First-principles data

Within r2SCAN+rVV10, one Al atom on substrate-free monolayer 1H-MoSe2 with a Mo-centred vacancy including three of its first-shell Se atoms (cut from the top face) (landing site for approach from below) (remark: this method missed its lab check) is found to have a height relative to the layer mid-plane (negative below) of -1.13 Å.
An O atom (bonded to 2 Ga and 1 Zn; 3.43 Å from the defect) at interstitial H (charge -1; as a hydroxyl; nearest metals Zn at 2.4 Å, Ga at 2.5 Å, Zn at 2.6 Å, Ga at 2.7 Å and Zn at 2.7 Å) in amorphous indium gallium zinc oxide with an atomic ratio of In:Ga:Zn = 1:2:1 was studied in r²SCAN (remark: not checked against measurements; a learned potential made the glass; it may ionize in a larger cell; metals trap two of the electrons, and in HSE06 such forms are almost never as stable as charge +1; without the cell's charged background, about 0.2 eV higher per unit of positive charge; with the core hole its sign may differ), where its initial-state O 1s core-level shift (CLS) from the mean O binding energy in the defect-free film equals -0.39 eV and its initial-state ΔBE(O 1s) vs. the same atom without the defect equals 0.07 eV.
transition state 1 of the Si(NH2)2F-NHSiH3 + HF2⁻ reaction in water (Si-N cleavage, silicon nitride cluster model) (4 further explicit waters, etchant at 1 mol/L, associative path; at this point: Si-F forms and H transfer) was studied in B3LYP-D4/C-PCM, where its r(Si–N_leaving) equals 1.715 Å, its imaginary frequency (absolute value) equals 68 cm^-1, its internuclear distance of the nascent Si–F bond equals 2.469 Å and its angle of the bond being formed to the leaving-group bond equals 79 °.
the gas-phase reaction ReH(CO)5 → ReH(CO)4 + CO was studied in ωB97M(2)//PBE0-D3(BJ) (remark: not checked against measurements), where its bond dissociation energy at 298 K (as an enthalpy) equals 204.1 kJ mol⁻¹.
Within harmonic transition-state theory on r2SCAN+rVV10//rev-vdW-DF2, the reaction Al(dmap)I2* → AlI2* + dmap* on Al/Ni-terminated NiAl(110) (dmap: 1-dimethylamino-2-propoxide) (remark: the same calculation in rev-vdW-DF2 missed its lab check on barriers; a bond is so stretched that an adsorbate may be little more than its pieces; the barrier may be far too high, as the path may not begin at the reactant's lowest pose; DFT didn't follow the whole path) is found to have a log10 of the rate constant of the forward reaction in s⁻¹ at 200 °C of 1.1, a log10 of the rate constant of the forward reaction in s⁻¹ at 300 °C of 3.3 and a log10 of the rate constant of the forward reaction in s⁻¹ at 400 °C of 4.8.
Bis(ethylbenzene)molybdenum adsorbed on a full inhibitor layer of 3-hexyne (bound by hexyne → C6H9* + ½ H2; 3.3 per nm²), less one molecule per cell, on bare Mo(110) (1.54 nm² cell) was studied in rev-vdW-DF2//r2SCAN+rVV10 (remark: not checked against measurements; a structure isn't fully relaxed), where its molecular adsorption energy (negative if bound) equals -0.75 eV.
Within ωB97M-V//ωB97X-D3(BJ), gaseous Mo(OMe)4⁻ (quartet, anion of: tetramethoxomolybdenum) (remark: a ground state's spin is unsure) is found to have a doublet-state electronic energy with respect to the quartet state of 0.07 eV.
The reaction OctSH → C8H17S* + H* (by S-H scission, opening one of the surface's Si-N bonds; OctSH = 1-octanethiol) on amorphous Si3N4 with 4.3 NH2 and 4.3 NH per 100 Å² of surface (supercell area of 2.33 nm²) was studied in r2SCAN+rVV10 (remark: not checked against measurements; its edge-sharing tetrahedra may be unusually reactive; one patch of a glass that a learned potential made; the slab has a lower form), where its reaction energy to the adsorbed products, relative to the separated reactants equals -0.68 eV.
Within GGA-PBEsol, NaCl-type yttrium monoantimonide (remark: without dispersion, so weakly bound layers or chains may lie too far apart) is found to have an a-axis length of 6.117 Å. In the lab, YSb (Fm-3m) shows a = 6.165 Å (diffraction).
Within PBE0-D3(BJ)//ωB97X-D3(BJ), the electron-induced loss of a singly charged chlorine cation from gas-phase TaClBr3 leaving neutral TaBr3 and 2 free electrons (remark: not checked against measurements; a ground state's spin is unsure) is found to have a 0 K thermochemical threshold energy of 17.46 eV.
H interstitial near the amorphous Al2O3/amorphous In3GaZn2O8 interface (distance to interface 2 = 0.5 Å, in a-Al2O3, CN(O) = 1 at q = +1, CN(In) = 1 and CN(Zn) = 1 at q = -1) was studied in HISS (remark: one site in one model; one charge is only metastable; its depth differs with its charge; the same calculation in HSE06 missed its lab check), where its Et − Ev (+1/0), a-In3GaZn2O8 equals 6.55 eV and its Et − Ev (+1/-1), a-In3GaZn2O8 equals 4.07 eV.
B-substituted wurtzite Al0.75Sc0.25N (8.33% cation-site substitution) ((0001) film, εxx = εyy = -2%, single SQS cell (Al32Sc12B4N48), single ferroelectric domain) was studied in r²SCAN (remark: not checked against measurements), where its e33 piezoelectric coefficient equals 1.63 C/m², its e31 piezoelectric coefficient equals -0.64 C/m², its e15 piezoelectric coefficient equals -0.42 C/m² and its effective piezoelectric stress coefficient e31,f of a clamped film equals -1.33 C/m².
The reaction Si-O + HCl → Si-Cl + H-O of one molecule with one Si-O bond in F-doped silicon oxide (SiOF) with 7 at.% F (amorphous Si36F8O68 model) (at one 1.62 Å bond picked for a low product, with the attacked Si bonded to 1 F and 3 O, and the leaving O to 2 Si at an angle of 135° to the bond) was studied in r2SCAN+rVV10 (remark: barely checked against measurements; the glass is a bond-switching model; probably about 0.2 eV too low, to judge by coupled cluster on molecules), where its transition state energy ETS (referenced to the free gas and pristine glass) equals 1.14 eV and its activation energy relative to the molecule's lowest-energy state next to the bond equals 1.54 eV.
interstitial H in amorphous Ga-Zn-O with an Ga/Zn atomic ratio of 2/1 (q = -1, H–Ga = 1.57 Å, nearest O at 2.52 Å from H) was studied in r²SCAN (remark: a learned potential made the glass; this method's wavenumbers just missed their lab check), where its highest harmonic vibrational frequency of H equals 1865 cm^-1 and its q_Bader(H) equals -0.40 e.
Rh3Li (Imm2, #44) (geometry optimized at the r²SCAN level, axis convention a < c < b) was studied in LAK + Boltzmann transport with a constant relaxation time (remark: the same calculation in r2SCAN missed its lab check on Hall coefficients for a constant mean free path; so anisotropic that a polycrystal's value can lie far from the mean), where its ordinary Hall effect (OHE) coefficient in a weak a-axis magnetic field at 295 K (negative for electrons) equals 0.454 ×10⁻¹⁰ m³/C, its ordinary low-field Hall coefficient RH for B ∥ b at 295 K (negative for electrons) equals 0.917 ×10⁻¹⁰ m³/C, its weak-field ordinary Hall constant at 295 K for a c-axis field (positive if hole-like) equals 1.13 ×10⁻¹⁰ m³/C and its directionally averaged low-field Hall coefficient R0 at T = 295 K equals 0.834 ×10⁻¹⁰ m³/C.
Within GGA-PBEsol, a Li interstitial (Li_i) in InP (indium(III) phosphide) (net charge +1 e) is found to have an isotropic on-site force constant of Li of 2.5 eV/Å².
Within HISS + transition-state theory with a kT/h prefactor, near-interface oxygen vacancy in a-HfO2/a-Al2O3 (0.9 Å into the amorphous HfO2 from interface 1, total charge 0, reaction: among the atoms of the O vacancy + H2, a step that breaks Hf-H, Hf-H and Al-H and forms Hf-H, Hf-H and Al-H) (remark: one path at one site in one model; a more direct path may be much lower; not checked against measurements) is found to have a log10 of the ZPE-corrected forward rate constant in s⁻¹ at 125 °C of -11.3, a log10 of the ZPE-corrected forward rate constant in s⁻¹ at 400 °C of -1.2, a log10(k_rev/s⁻¹) with zero-point energy correction at 125 °C of -11.3 and a log10(k_rev/s⁻¹) with zero-point energy correction at 400 °C of -1.2.
Within r²SCAN, a Σ19 [1-10] symmetric tilt boundary on (331) planes in face-centered cubic Cu (remark: not checked against measurements) is found to have a W_sep of 2.73 J m⁻².
benzotriazole adsorbed on hydroxylated anatase TiO2(001), with 4.7 terminal OH per nm² (coverage 0.78 per nm², intact) was studied in r2SCAN+rVV10 (remark: the real surface's reconstruction is left out), where its energy cost of deforming the surface to its adsorbed geometry equals 0.49 eV, its energy cost of distorting the adsorbate from its free geometry to its adsorbed geometry equals 0.04 eV, its interaction energy between the deformed adsorbate and the deformed surface equals -1.66 eV and its Ec^nl contribution to E_ads equals -0.42 eV.
Within ωB97M-V/SMD//B3LYP-D4, the Si–H bond-breaking reaction of SiGe with HF in aqueous media (cluster model: Si(GeH3)(SiH3)2–H) (microsolvated by 3 extra waters, 1 mol/L etchant, associative route) (remark: this method missed its lab check) is found to have a gas-phase ΔEel part of the activation Gibbs energy at 25 °C of 83.0 kJ mol⁻¹, a solvation part of ΔG_act (continuum model, T = 25 °C) of -35.9 kJ mol⁻¹, a ZPE contribution to ΔG‡ at 25 °C of -5.9 kJ mol⁻¹, a thermal enthalpy term ΔH‡_therm of the Gibbs energy of activation at 25 °C of 2.4 kJ mol⁻¹ and a −TΔ‡S (25 °C) of 46.5 kJ mol⁻¹.
the (310) TB in monoclinic HfO2 was studied in r²SCAN (remark: from thin grains and few k-points, so it can be tenths of an eV off; the two grains' band edges are offset, which narrows the gap; a lower structure may exist), where its EHO − E_VBM(bulk) equals 0.59 eV and its lowest unoccupied level with respect to the bulk conduction band bottom equals 0.00 eV.
A C atom occupying an O lattice site neighboring an O vacancy (C_O–V_O) in corundum (aluminium oxide) (charge +1, spin 1/2, about C1 symmetry, nucleus: O with 4 Al at 1.87 to 1.98 Å, 2.82 Å from the atom with the most spin) was studied in r2SCAN on HSE06 geometries (remark: in a test radical the isotropic part was over 25% off the all-electron value), where its ¹⁷O isotropic hyperfine coupling constant equals -10.4 MHz and its anisotropic ¹⁷O hyperfine coupling constant b (A∥ = a + 2b) equals -3.23 MHz.
the aqueous conversion of [Cu(CN)2(H2O)2]⁻ (seesaw, singlet, ligand bound by 2 C) to [Cu(CN)2]⁻ (linear, singlet, ligand bound by 2 C) (balanced by liquid water; ligand, in any protonation state: cyanide) was studied in ωB97M-V/SMD//B3LYP-D4 with 12 explicit outer waters and a learned potential's vibrations (remark: not checked against measurements; unsure by about 10 kJ/mol), where its standard Gibbs energy change at 25 °C equals 7.0 kJ mol⁻¹.
the gas-phase dissociation ScCp3 → ScCp2 + Cp was studied in B2GP-PLYP-D3(BJ)//ωB97X-D3(BJ) (remark: not checked against measurements), where its bond cleavage energy at 0 K equals 3.29 eV.
Zr vacancy in Al3Zr (I4/mmm) (D023 structure) was studied in GGA-PBEsol (remark: the same calculation in r2SCAN missed its lab check on diffusion in compounds), where its effective defect formation energy in the stoichiometric compound at 300 °C equals 1.58 eV.
the gas-phase reaction SiEt(OMe)3 → SiH(OMe)3 + C2H4 was studied in ωB97M(2)//PBE0-D3(BJ) (remark: not checked against measurements), where its ΔH(298 K) of reaction equals 136.7 kJ mol⁻¹.
An O atom (bonded to 2 In and 1 Ga; to 3 In and 1 Ga without the defect; 3.70 Å from the defect) at an O vacancy (charge +2; the missing O was bonded to 3 In and 1 Ga; nearest metals In at 2.2 Å, Ga at 2.4 Å, In at 2.4 Å, In at 2.6 Å and Ga at 3.4 Å) in a-InGaZnO4 was studied in HSE06 on r2SCAN geometries (remark: such values missed their lab check; a learned potential made the glass), where its ¹⁷O quadrupole coupling constant (C_Q) equals 5.02 MHz.
Within rev-vdW-DF2, the decomposition of adsorbed CHOH to adsorbed HCO and adsorbed H on the silicon-terminated (10-11) face of hexagonal MoSi2 is found to have an O-H separation at the saddle point for the dissociating bond of 1.24 Å, a rigid-slab imaginary frequency at the first-order saddle point, given as a positive number of 1223 cm^-1, a net Bader charge of the adsorbate at the transition state of -1.65 e and a zero-point energy correction to the forward activation energy of -0.17 eV.
The recoil ejection of O from the surface of initially bare TiN(100), then modified (N replaced by 2 O: 8.4 per nm²) (single trajectory, topmost O bonded to 2 Ti atoms of the slab and given 11.01 eV of kinetic energy along the outward normal, 0.71 nm² supercell, T = 0 K) was studied in r2SCAN molecular dynamics, where its mag. moment on the O (atomic spheres, 4.76 fs) equals 0.00 μ_B, its mag. moment on the O (atomic spheres, 10.06 fs) equals 0.00 μ_B, its mag. moment on the O (atomic spheres, 15.39 fs) equals 0.01 μ_B, its mag. moment on the O (atomic spheres, 23.5 fs) equals 0.95 μ_B, its mag. moment on the O (atomic spheres, 33.53 fs) equals 1.05 μ_B and its mag. moment on the O (atomic spheres, 43.43 fs) equals 1.15 μ_B.
the gas-phase reaction Ir(MeCp)(chd) + NH3 → Ir(NH2)(chd) + MeCpH (chd: 1,3-cyclohexadiene) was studied in transition-state theory on PBE0-D3(BJ) (remark: not checked against measurements; the saddle lies below the separated products; the barrier from the reactants' complex may be much higher), where its log10(k_obs/s⁻¹) under pseudo-first-order conditions, 100 Pa co-reactant, 200 °C equals -14.8, its log10(k_obs/s⁻¹) under pseudo-first-order conditions, 100 Pa co-reactant, 300 °C equals -11.9 and its log10(k_obs/s⁻¹) under pseudo-first-order conditions, 100 Pa co-reactant, 400 °C equals -9.8.
Within r2SCAN+rVV10, tetragonal (P42/nmc) ZrO2 with Ga on 6.25% of the cation sites and compensating vacancies on 1.56% of the O sites (stress-free, one quasi-random Zr30Ga2O63 cell) (remark: not checked against measurements) is found to have a bulk modulus (Voigt–Reuss–Hill average) of 189 GPa and a Hill shear modulus, GH of 70 GPa.
gaseous WS2⁺ (doublet, cation of: tungsten disulfide) was studied in ωB97X-D3(BJ), where its r(W-S) (center to ligand) equals 2.057 Å and its angle S-W-S equals 105 °.